First-principles data

[r2SCAN meta-GGA] K3In2Cl5 (space group I4/mmm, no. 139) (remark: without LO-TO splitting): maximum zone-center phonon frequency (no LO-TO splitting) = 177 cm⁻¹
[r2SCAN meta-GGA] CuHg2GaSe3S (space group P1, no. 1): highest Γ-point phonon frequency of the simulation cell = 321.0 cm⁻¹, ΔE_mix vs. I-4 CuHg2GaSe4 and I-4 CuHg2GaS4 = 2.206 meV atom⁻¹
[HSE06 hybrid DFT] GaAl2N2Sb (space group I-4m2, no. 119), on the lattice of GaAl2N2As: density of states within about 0.2 eV of the Fermi energy = 0.195 states/eV per atom
[DFT (PBEsol)] LaSnSbSe6 (space group P312): density of states within about 0.2 eV of the Fermi energy = 0.294 states/eV per atom, arithmetic mean of the Voigt and Reuss shear moduli = 11.53 GPa, Young's modulus (Voigt–Reuss–Hill average) = 32.21 GPa, second-order elastic constant C11 = 77.54 GPa, second-order elastic constant C12 = 53.77 GPa, second-order elastic constant C13 = 37.88 GPa
[OFR2] SrCa2Si (space group P4/mmm, no. 123): formation energy from the elements = -0.2 eV atom⁻¹
[HSEsol] VS2 (space group P63mc, no. 186): net spin moment = 0.3 Bohr magnetons per atom
[GFN1-xTB (tight binding)] Cu2HgBrCl2I (space group P1, no. 1), -0.8% biaxial strain in the (001) plane: V/N = 28 Å3/atom
[N12] In3Al3NP5 (space group P3m1, no. 156), at 3 GPa: calculated bandgap = 0.0 eV
[DFT (PBEsol)] BaPbTe2 (space group R-3m): Debye temperature (elastic) = 170.8 K
[r2SCAN meta-GGA] ScAl3 (space group R-3m, no. 166), on the lattice of YAl3: density of states within about 0.4 eV of the Fermi energy = 0.372 states/eV per atom
[DFT (PBEsol)] In2Ga2NSb3 (space group P3m1, no. 156): lowest zone-centre optic mode frequency (negative when imaginary) = 24.52 cm⁻¹
[r2SCAN meta-GGA] Sr2TiO3F2 (space group P4/nmm, no. 129): unit-cell edge length a = 3.778 Å, c = 15.69 Å, density ρ = 4.583 g/cm³, average nearest-neighbor distance = 2.154 Å [experimental value: a = 3.804, c = 15.51 Å (X-ray and neutron powder diffraction)]
[r2SCAN meta-GGA] ordered CuIn0.5Ga0.5Se1.5S0.5 (space group Cm, no. 8): highest Γ-point phonon frequency of the simulation cell = 320.1 cm⁻¹, ΔE_mix vs. I-42m Cu2InGaS4 and I-42m Cu2InGaSe4 = 3.019 meV atom⁻¹
[DFT-LDA] Cs2GaScO4 (space group P2/m, no. 10): direction-averaged hole mass mh (harmonic mean) = 0.894 mₑ
[r2SCAN meta-GGA] scheelite-type BaMoO4 (space group I41/a, no. 88), -1.5% biaxial strain in the (001) plane: unit-cell edge length a = 5.532 Å, c = 12.96 Å, density ρ = 4.979 g/cm³, average nearest-neighbor distance = 1.933 Å, shortest center-to-vertex distance in the Mo coordination polyhedron = 1.770 Å, longest Mo–neighbour distance in the first coordination sphere = 1.770 Å [experimental value: unstrained BaMoO4 (I41/a): a = 5.585, c = 12.829 Å (298 K, diffraction); unstrained BaMoO4 (scheelite, I41/a): density 4.975 g/cm³]
[HSE06 hybrid DFT] LaTaNi2Ge2 (space group P-3m1, no. 164): density of states within about 0.2 eV of the Fermi energy = 0.493 states/eV per atom
[r2SCAN meta-GGA] Cs2GaCl5 (space group I4mm, no. 107): calculated smallest direct gap = 4.062 eV
[optB88-vdW] Y3NiGa3Si2 (space group P-62m, no. 189): calculated bandgap = 0.0 eV
[PET-MAD-S 1.6 (machine-learned potential)] CsKLi2ZrSe4 (space group P2, no. 3), -1% uniaxial strain along [100]: V/N = 31 Å3/atom
[HSE06 hybrid DFT] NbRh2Pt (space group P4/mmm, no. 123) (remark: doubtful: it includes the strain energy of another functional's geometry): formation energy from the elements = -0.8 eV atom⁻¹
[DFT (PBEsol)] Sc2In2Y3N7 (space group R3m, no. 160): lowest zone-centre optic mode frequency (negative when imaginary) = 59.36 cm⁻¹
[HSE06 hybrid DFT] Sn4PbSe5 (space group I4/m, no. 87): V/N = 28 Å3/atom
[HSE06 hybrid DFT] SrZnO2 (space group R-3m), -1.2% biaxial strain in the (0001) plane: calculated smallest direct gap = 4.432 eV, E(ε) − E(0) = 1.862 meV atom⁻¹, half-trace of the in-plane stress tensor (compression negative) = -1.175 GPa [experimental value: SrZnO2 (Pnma): band gap 3.95 eV (nanostructure, optical absorption edge)]
[CHGNet 0.3.0 (machine-learned potential)] FeSi-type RuSi (space group P213): lowest zone-centre optic mode frequency (negative when imaginary) = 50.46 cm⁻¹